First-principles data

ZrZnP (P-62m, no. 189), +1.2% axial strain in the [0001] direction | PBEsol | D(E) averaged from about 0.2 eV below to about 0.2 eV above EF 0.558 states/eV per atom | energy difference ΔE with respect to the unstrained lattice 1.062 meV/atom | longitudinal stress in uniaxial tension (+) or compression (−) 1.630 GPa
fluorite-type cobalt disilicide, +1% axial strain in the [111] direction | PBE | D(E) averaged from about 0.2 eV below to about 0.2 eV above EF 0.351 states/eV per atom | Fermi velocity averaged over the Fermi surface 7.346 10⁵ m/s | energy difference ΔE with respect to the unstrained lattice 0.963 meV/atom | longitudinal stress in uniaxial tension (+) or compression (−) 2.323 GPa
FeB-type titanium monoboride, +2% isotropic strain within the (001) plane | PBE | D(E) averaged from about 0.2 eV below to about 0.2 eV above EF 0.513 states/eV per atom
RuNi₂Si₆ (I4/mmm, no. 139) | r2SCAN+rVV10 | D(E) averaged from about 0.2 eV below to about 0.2 eV above EF 0.296 states/eV per atom
Zr₂AlN MAX phase, (0001) in-plane biaxial strain of +2%, no out-of-plane cell relaxation | PBE | D(E) averaged from about 0.2 eV below to about 0.2 eV above EF 0.404 states/eV per atom | energy difference ΔE with respect to the unstrained lattice 13.09 meV/atom | ⟨σ∥⟩ (tension positive) 6.261 GPa
Ba₂TiMnSb₄ (I-4m2, no. 119), shear strain of +0.75% between the [110] and [001] directions | PBE (remark: doubtful) | D(E) averaged from about 0.2 eV below to about 0.2 eV above EF 0.523 states/eV per atom | spin polarization near the Fermi level -79.73 % | maximum site-projected spin moment 3.619 Bohr magnetons | energy difference ΔE with respect to the unstrained lattice 0.133 meV/atom | shear stress component 0.186 GPa
NbC (P-6m2), on the lattice of NbN | PBE | D(E) averaged from about 0.2 eV below to about 0.2 eV above EF 0.702 states/eV per atom
CaPd₂Si₂ (I4/mmm, no. 139) | LAK | D(E) averaged from about 0.2 eV below to about 0.2 eV above EF 0.512 states/eV per atom
CoGa₂ (P4/mmm, no. 123) | PBE | D(E) averaged from about 0.2 eV below to about 0.2 eV above EF 0.448 states/eV per atom | Fermi velocity averaged over the Fermi surface 5.059 10⁵ m/s | Hill shear modulus 55.72 GPa | VRH-averaged elastic modulus E 144.0 GPa | single-crystal elastic constant C11 195.0 GPa | single-crystal elastic constant C12 44.79 GPa
MgSnAs2 (R3m), -1.5% uniaxial strain along [11-20] | r2SCAN+D3(BJ) (remark: doubtful) | D(E) averaged from about 0.2 eV below to about 0.2 eV above EF 0.032 states/eV per atom
Nd2NiO4 (I4/mmm), +2% biaxial strain in the (110) plane | PBEsol | D(E) averaged from about 0.2 eV below to about 0.2 eV above EF 1.884 states/eV per atom | spin polarization near the Fermi level 90.11 % | maximum site-projected spin moment 2.688 Bohr magnetons | energy difference ΔE with respect to the unstrained lattice 9.950 meV/atom | ⟨σ∥⟩ (tension positive) 6.023 GPa [experimental value: unstrained Nd2NiO4 (low-temperature tetragonal (LTT) Ruddlesden-Popper, P42/ncm): ordered moment 3.2 μB (powder, for Nd, 1.5 K, earlier experiment)]
Co₂CuAl₃ (C2/m, no. 12), -2.4% isotropic strain within the (001) plane | PBE | D(E) averaged from about 0.2 eV below to about 0.2 eV above EF 0.606 states/eV per atom | spin polarization near the Fermi level -25.18 % | maximum site-projected spin moment 0.542 Bohr magnetons | energy difference ΔE with respect to the unstrained lattice 12.53 meV/atom | ⟨σ∥⟩ (tension positive) -6.612 GPa
FeCu (P4/mmm, no. 123) | PBE | D(E) averaged from about 0.2 eV below to about 0.2 eV above EF 0.643 states/eV per atom | spin polarization near the Fermi level -29.52 % | maximum site-projected spin moment 2.428 Bohr magnetons [experimental value: Fe0.5Cu0.5 (alloy, Fm-3m): ordered moment 2.35 μB (for Fe, low-temperature saturation magnetization)]
MoCo₂B₄ (Immm, no. 71), +1.5% isotropic strain within the (010) plane | PBEsol | D(E) averaged from about 0.2 eV below to about 0.2 eV above EF 0.272 states/eV per atom | energy difference ΔE with respect to the unstrained lattice 6.716 meV/atom | ⟨σ∥⟩ (tension positive) 9.162 GPa
CaMgH₄ (P4/mmm, no. 123) | PBE | D(E) averaged from about 0.2 eV below to about 0.2 eV above EF 0.049 states/eV per atom | single-crystal elastic constant C11 85.25 GPa | single-crystal elastic constant C12 38.45 GPa | single-crystal elastic constant C13 12.63 GPa | single-crystal elastic constant C33 125.2 GPa | single-crystal elastic constant C44 -22.30 GPa
VWN₂Se₂ (P4/mmm, no. 123) | PBE+D3(BJ) | D(E) averaged from about 0.2 eV below to about 0.2 eV above EF 0.669 states/eV per atom | spin polarization near the Fermi level 26.52 % | maximum site-projected spin moment 0.976 Bohr magnetons
Li₄Mg (C2/m, no. 12) | PBEsol | D(E) averaged from about 0.2 eV below to about 0.2 eV above EF 0.503 states/eV per atom
Fe₂CTe (Pmc2₁, no. 26) | PBEsol | D(E) averaged from about 0.2 eV below to about 0.2 eV above EF 0.798 states/eV per atom | spin polarization near the Fermi level -44.48 % | maximum site-projected spin moment 0.613 Bohr magnetons
KMoSO (R3m) | PBEsol | D(E) averaged from about 0.2 eV below to about 0.2 eV above EF 0.444 states/eV per atom | Fermi velocity averaged over the Fermi surface 4.391 10⁵ m/s
MnFeCo₃Ni₃ (P4mm, no. 99) | PBE | D(E) averaged from about 0.2 eV below to about 0.2 eV above EF 1.181 states/eV per atom | spin polarization near the Fermi level -0.99 % | maximum site-projected spin moment 2.653 Bohr magnetons
Ni3Cu3Sn2 (Pm), -1.5% biaxial strain in the (001) plane | optB88-vdW | D(E) averaged from about 0.2 eV below to about 0.2 eV above EF 0.488 states/eV per atom
Ag₃Cd (Pnnm, no. 58), +0.5% isotropic strain within the (100) plane | PBE | D(E) averaged from about 0.2 eV below to about 0.2 eV above EF 0.287 states/eV per atom | energy difference ΔE with respect to the unstrained lattice 0.362 meV/atom | ⟨σ∥⟩ (tension positive) 0.574 GPa
Au₅Bi (R32, no. 155), -0.8% axial strain in the [1-100] direction | PBE+D3 | D(E) averaged from about 0.2 eV below to about 0.2 eV above EF 0.242 states/eV per atom | energy difference ΔE with respect to the unstrained lattice 0.007 meV/atom | longitudinal stress in uniaxial tension (+) or compression (−) -0.014 GPa
Mo₃CrN₄ (P-3m1, no. 164), +0.8% axial strain in the [1-100] direction | PBE+rVV10L | D(E) averaged from about 0.2 eV below to about 0.2 eV above EF 0.571 states/eV per atom